First-principles data

Ba2Cu2ThS5 in C2/m, No. 12 | DFT (r2SCAN) | computed bandgap energy: 1.11 eV [lab value: band gap = 1.86 eV (single crystal, single-crystal optical measurement)]
ScInSi2Te6 in R3, No. 146 | r2SCAN+rVV10 | computed bandgap energy: 1.12 eV
Ca2PdTiO6 in C2/m | hybrid DFT (HSE06) | computed bandgap energy: 2.83 eV
Cs3YF6 in I4/mmm | hybrid DFT (HSE06) | computed bandgap energy: 7.32 eV